Q: What does HSEsol give for TiGe3O8 (P3m1) (remark: doubtful: it includes the strain energy of another functional's geometry)?
A: The energy of mixing from TiO2 and GeO2 in the P63/mmc structure is -24.09 meV/atom.

Task: estimate the PBE result for a (100)-oriented yttrium niobate surface (P21) (15.6 Å thick layer).
Answer: calculated band gap 2.79 eV
In experiments on bulk YNbO4 (monoclinic fergusonite, C2/c), the band gap is 4.55 eV (powder, UV-vis diffuse reflectance).

Task: estimate the PBE result for the Al_In defect (next to 4 In and 8 Pd) in Pd5In3 (Pbam) (doped with 16.7% aluminum).
Answer: lattice constant a 5.695 Å, lattice constant b 11.21 Å, lattice constant c 4.226 Å, mean distance from the doped site to its 12 nearest neighbours 2.859 Å and change in volume per atom -2.428 %

Q: What does PBEsol give for a (111)-oriented L12-ordered Fe3Pt surface (8.5 Å thick layer)?
A: The density of states within about 0.2 eV of the Fermi level is 1.216 states/eV per atom, the spin polarisation near the Fermi level is -60.17 % and the largest spin moment on one atom is 2.782 μB.

Q: What does r2SCAN give for the neutral Cu_i defect in MgHgZnTe3 (P3m1) (relative to the pure elements, supercell of 24 atoms) (remark: doubtful: it includes the strain energy of another functional's geometry)?
A: The defect formation energy is 1.53 eV.

Q: What does r2SCAN give for a (100)-oriented rutile-type zirconium dioxide surface (4.9 Å thick layer)?
A: The electron affinity is 3.19 eV.
Experimentally, ZrO2 (phase not stated) has an electron affinity of 2.4 eV.

Q: What does PBE give for a neutral Si vacancy (site 1 of 2) in HfZrSi2O8 (I-4m2) (36-atom cell, from the pure elements)?
A: The defect formation energy is 14.67 eV.

Task: estimate the PBEsol result for Mg2CdZnO4 (C2/m).
Answer: shear modulus (Hill average) 74.40 GPa, Young's modulus (Hill average) 193.0 GPa and Poisson's ratio (Hill average) 0.297

Q: What does PBE+D3(BJ) give for a (001)-oriented SrMgO2 surface (Pnma) (16.3 Å thick layer)?
A: The electron affinity is 2.61 eV.

Q: What does PBEsol give for a (010)-oriented alpha′-gallium(III) sulfide surface (Cc) (9.6 Å thick layer)?
A: The mean distance to the nearest neighbour is 2.248 Å, the distance between the film's outermost nuclei is 9.463 Å and the shortest distance between two atoms is 2.178 Å.

Q: What does PBE give for Ti2GaAl (Pmmm)?
A: The density of states within about 0.2 eV of the Fermi level is 0.840 states/eV per atom, the mean Fermi velocity is 3.212 10⁵ m/s, the shear modulus (Hill average) is 68.85 GPa, the Young's modulus (Hill average) is 172.7 GPa, the Poisson's ratio (Hill average) is 0.255 and the longitudinal speed of sound in a polycrystal is 6.473 km/s.

Q: What does PET-OMat-S (machine-learned potential) give for the neutral Vac_Li defect in KLiHfN2 (Pmm2) (relative to the pure elements, supercell of 30 atoms)?
A: The defect formation energy is 2.39 eV.

Task: estimate the SevenNet-0 (machine-learned potential) result for CaPbTi2O5S (Amm2) (remark: doubtful: the cell is unstable against strain in DFT).
Answer: bulk modulus 82 GPa

Q: What does PBE+D4 give for MgZn4S5 (R3m)?
A: The mean electron mass is 0.18 electron masses.

Task: estimate the PBE result for a (11-20)-oriented Ga2CO surface (P3m1) (6.7 Å thick layer).
Answer: mean distance to the nearest neighbour 1.934 Å, distance between the film's outermost nuclei 5.394 Å and shortest distance between two atoms 1.903 Å

Task: estimate the PBEsol result for Cu substituting for Pd (9-fold site) in MgCePd (P-62m) (1 in 9).
Answer: lattice constant a 7.476 Å, lattice constant c 4.038 Å, mean distance from the doped site to its 9 nearest neighbours 2.977 Å and change in volume per atom -0.215 %

Q: What does PBE give for a (110) film of AlN (about 11 Å thick, with Ga for the outermost Al)?
A: The ionization potential is 5.96 eV.

Q: What does r2SCAN give for rock-salt scandium arsenide?
A: The density of states within about 0.4 eV of the Fermi level is 0.110 states/eV per atom.

Task: estimate the PBEsol result for the neutral H_i defect in Ca3GeO (Imma) (simulation box of 30 atoms).
Answer: calculated gap between filled and empty levels 0.000 eV

Q: What does vdW-DF2 give for the neutral Ag_Cu defect in Li4AgCuBi2 (R3m) (relative to the pure elements, supercell of 32 atoms) (remark: doubtful: it includes the strain energy of another functional's geometry)?
A: The defect formation energy is 0.01 eV.

Q: What does HSE06@PBE give for a (110)-oriented rock-salt strontium telluride surface (Fm-3m) (11.7 Å thick layer)?
A: The electron affinity is 2.31 eV.
In experiments on SrTe (Fm-3m), the electron affinity is 2.4 eV (temperature dependence of conductivity and thermionic emission).

Q: What does LDA give for a (0001)-oriented GaAlO3 surface (R-3) (17.9 Å thick layer)?
A: The electron affinity is 3.45 eV.

Q: What does PET-OMat-S (machine-learned potential) give for the Sn_Ga defect in In2GaAlO6 (R3) (1 of 4 replaced)?
A: The substitution energy is 1.33 eV.

Task: estimate the LDA result for W2MoS5Se (Cm) (remark: doubtful: it includes the strain energy of another functional's geometry).
Answer: energy of formation -0.99 eV per atom